Computed values

TeSe (110) surface (space group P4/mmm, no. 123), 11.6 Å thin film by PET-OMat-S (machine-learned potential) → specific surface energy 0.2 J/m²
calcium selenate (space group I41/a, no. 88), substitutional nitrogen on the oxygen site (N_O), 1/16 substitution by r²SCAN+D3(BJ) (remark: doubtful: it includes the strain energy of another functional's geometry) → energy of substitution 4.6 eV
WMoSe4 (tungsten molybdenum selenide) (space group P-6m2, no. 187), neutral hydrogen in an interstitial position (H_i), supercell size: 24 atoms, reference: pure elements by MACE-MPA-0+D3(BJ) (machine-learned potential) → ΔEf 0.5 eV
CdZnSeTe (space group R3m), (11-20) surface, 10.9 Å film by PBE → computed minimum direct energy gap 1.303 eV
cobalt aluminide (001) surface (space group C2/m, no. 12), 15.5 Å thin film by LDA (remark: doubtful) → work function 4.6 eV
α′-Ag3In (space group Pm-3m), Cd substituting for In, 1 in 8 by optB86b-vdW → mean density of states in a window of roughly ±0.4 eV centred on EF 0.301 states/eV per atom
rhombohedral antimony triiodide, atomically thin sheet, layer count 2 by r²SCAN+D3(BJ) → average nearest-neighbor distance ⟨dNN⟩ 3.014 Å, out-of-plane distance between the outermost atoms 10.52 Å, mean interlayer d-spacing 6.964 Å
SnHfS3Se (space group P3m1, no. 156), substitutional chlorine on the sulfur site (Cl_S) (site 2 of 3), 1/12 substitution by PBE+D3(BJ) → energy of substitution -0.1 eV
Nb2Ti2CN3 (space group I4/mmm, no. 139), substitutional tungsten on the niobium site (W_Nb), 1/8 substitution by PBEsol → unit-cell edge length a 4.324 Å, c lattice constant 8.598 Å, average distance from the impurity site to the 6 nearest atoms 2.139 Å, lattice volume change on a per-atom basis -0.497 %
MgCdZn2O4 (magnesium cadmium zinc oxide) (space group Pmm2, no. 25), substitutional gallium on the cadmium site (Ga_Cd), biaxial ε∥ = -3% on (100) ≡ {100}_tet, doping level 1/4 by LDA → computed maximum bandgap in the neighbourhood of the Fermi energy 0.905 eV, computed ε(lowest unoccupied) − ε(highest occupied) 0.000 eV
NbOI2 (space group C2), sheet, 2 layers by HSE06@PBE → computed Eg 1.7 eV [lab value: NbOI2 (C2): optical gap = 1.74 eV (nanostructure, 100 nm, optical absorption)]
CdZnO2 (cadmium zinc oxide) (space group P3m1, no. 156), (11-20) facet, 5.2 Å thin film by PBE → IP 5.8 eV